compound; space group; observed; theory; atomic volume [Å3/atom]
rhombohedral KNaTc2Cl12; R-3m; -; PET-MAD-S 1.6 (machine-learned potential); 25.8
trigonal Sn3PtS8; P-3m1; -; r2SCAN+D3(BJ); 21.8
Hf3Zr2Se10; C2/m; -; r2SCAN+D3(BJ); 25.4
cubic Ti6CSb2; Fm-3m; -; DFT-PBEsol; 15.7
hexagonal Mg3PtGa3Ge2; P-62m; -; MACE-MPA-0 (machine-learned potential); 18.2
orthorhombic Cd2HgS2Se; Cmc2_1; -; DFT-r2SCAN; 26.7
rhombohedral Nb3W; R-3m; -; DFT-PBEsol; 16.9
orthorhombic ZrIrAl2; Cmcm; -; DFT-PBEsol; 16.8
Ag2HgSiS3Se; Cm; -; DFT-PBEsol; 22.4
rhombohedral K2PbMoWO8; R3m; -; PET-MAD-S 1.6 (machine-learned potential); 16.7
monoclinic Rb2Li4Br5Cl; C2; -; vdW-DF-cx; 27.1
rhombohedral MgTe; R-3m; MgTe (P63mc): volume = 33.00 Å³/atom (diffraction); DFT (LDA); 30.9
CsTbS2; R-3m; -; SevenNet-l3i5 (machine-learned potential); 29.7
monoclinic Tl2ZrCl4Br2; C2/m; -; PET-OMat-S (machine-learned potential); 33.8
trigonal CaMg2Hf9N3; P-3m1; -; SevenNet-0 (machine-learned potential); 18.8
LaAu; Pnma; -; DFT-r2SCAN; 27.6
tetragonal ordered In0.8Ga0.2As; I4/m; -; DFT-r2SCAN; 22.2
tetragonal Ba2MgF6; I4/mmm; -; DFT-HSE06; 15.0
tetragonal ordered Ta0.2Nb0.8Ru; P4/m; -; PET-OMAD-S (machine-learned potential); 15.5
orthorhombic ordered CdSe0.25Te0.75; Amm2; -; DFT-PBEsol; 32.7
Mg5Y; P4/mmm; -; DFT (LDA); 22.8
hexagonal Ti6ZnAs2; P-62m; -; DFT-r2SCAN; 16.0
VPt2S4Te2; C2/m; -; rVV10; 22.4
SrCa4MgO6; C2/m; -; DFT-PBEsol; 13.5